First-principles data

## Sn6As2P3S in Cmmm
r2SCAN meta-GGA results
magnetic moment: 0.00 μB/atom

## Hg1 Sr2 in I4/mmm, #139
r2SCAN meta-GGA results
density: 5.34 g/cm³
energy above competing phases: -7 meV/atom
cohesive energy: 1.77 eV/atom
states at Fermi level: 0.69 per eV per atom

## KNaBe2F6 in Cm
r2SCAN meta-GGA results
electronic permittivity: 1.79

## CaCrO4 in I41/amd
HSE06 hybrid DFT results
calculated band gap: 3.70 eV

## SrY5As4 in R-3m
r2SCAN meta-GGA results
remark: the magnetic order is undecided
magnetic moment: 0.03 μB/atom

## Na1 Po1 in P6₃/mmc, #194
isotropic Eliashberg theory in PBEsol results
superconducting temperature by isotropic Eliashberg theory: 1.2 K

## Be2 K2 S4 Te1 in Cmcm, #63
r2SCAN meta-GGA results
electronic permittivity: 5.20

## Co2 Ge1 Si1 Sr1 in I4mm, #107
DFT (PBEsol) results
density: 6.20 g/cm³
states at Fermi level: 0.38 per eV per atom

## I1 Li1 Na4 O6 in C2/m, #12
r2SCAN meta-GGA results
remark: without LO-TO splitting
highest zone-center phonon: 677 cm-1

## Au2 La1 N2 Th1 in P4mm, #99
r2SCAN meta-GGA results
volume: 21.6 Å³/atom

## Ag1 Ba1 F1 Te1 in P4/nmm, #129
r²SCAN+rVV10 results
calculated least direct gap: 2.09 eV

## alpha-LaS2 in P21/c
r2SCAN meta-GGA results
density-of-states mass of the electrons: 0.45 mₑ
electron mass in the lightest direction: 0.38 mₑ
electron mass in the heaviest direction: 0.64 mₑ
electrons' distance to the next band at their edge: 1.32 eV
density-of-states mass of the holes: 1.95 mₑ
hole mass in the lightest direction: 0.31 mₑ

## Ba1 Ge5 In1 in Cmc2₁, #36
r²SCAN+rVV10 results
highest plasma frequency: 5.20 eV
ratio of the highest to the middle plasma frequency: 3.7

## chalcopyrite copper aluminium ditelluride, element: Te
PBEsol, harmonic results
root-mean-square displacement of Te along one axis at 298 K by PBEsol: 0.105 Å

## TiO2 in Pnnm
r2SCAN meta-GGA results
density: 3.79 g/cm³
cohesive energy: 6.68 eV/atom
experiment: TiO2 (phase not stated): density = 4.17 g/cm³; TiO2 (tetragonal): cohesive energy = 1905 kJ/mol (atomization energy at 0 K)

## neodymium hexaboride in Pm-3m, #221
r2SCAN meta-GGA results
formation energy: -0.55 eV/atom
experiment: formation enthalpy = -327 kJ/mol (at 298 K)

## Ag1 Ba1 Cl6 La1 in P3, #143
r²SCAN+rVV10 results
density: 4.33 g/cm³
energy above competing phases: 11 meV/atom
cohesive energy: 4.37 eV/atom

## Sr3PdGa5 in P-62m
r2SCAN meta-GGA results
formation energy: -0.60 eV/atom

## Ag1 Ca1 Sb1 in P6₃mc, #186, start: r²SCAN
GW (G₀W₀@r²SCAN) results
calculated band gap: 0.78 eV

## Sr2PdO3 in Immm
r2SCAN meta-GGA results
formation energy: -2.29 eV/atom

## Ga2 Sc1 Zr2 in P4/mbm, #127
r2SCAN meta-GGA results
magnetic moment: 0.21 μB/atom

## Ge1 O8 Zr3 in I-42m, #121
r2SCAN meta-GGA results
formation energy: -3.27 eV/atom

## Cs2 F4 O1 Ti1 in P4mm, #99
r²SCAN+rVV10 results
formation energy: -3.40 eV/atom

## HfTa15O35 in Amm2, wavelength: 633, thickness: 10
PBEsol, for the best-conducting or the mean polarisation results
energy of the lowest plasmon for the best-conducting or the mean polarisation: 1.98 eV

## MoO3 in Cc
r2SCAN meta-GGA results
electronic permittivity by r2SCAN: 5.26
experiment: MoO3 (Pnma): electronic permittivity = 5.7

## trisodium orthovanadate in I-42m, #121
r2SCAN meta-GGA results
remark: without LO-TO splitting
highest zone-center phonon: 830 cm-1

## Hg2 I1 In1 Se3 in P1, #1
r²SCAN+rVV10 results
electron effective mass: 0.17 m_e

## Ca1 Mg1 O6 Ti2 in P2₁/m, #11
r2SCAN meta-GGA results
formation energy: -3.29 eV/atom

## Br1 La1 Se1 in Pca2₁, #29
HSE06 hybrid DFT results
calculated least direct gap: 3.14 eV

## Br2 Sn3 Te2 in R-3m, #166
DD-r²SCANH with spin-orbit coupling results
calculated band gap: 0.85 eV

## Sb2Te3 in P-3m1
r²SCAN+rVV10 results
formation energy: -0.13 eV/atom
experiment: Sb2Te3 (rhombohedral, R-3m): formation enthalpy = -56.5 kJ/mol (298 K)

## mercury(II) metavanadate in P-1, #2
r²SCAN+rVV10 results
remark: without LO-TO splitting
highest zone-center phonon: 1005 cm-1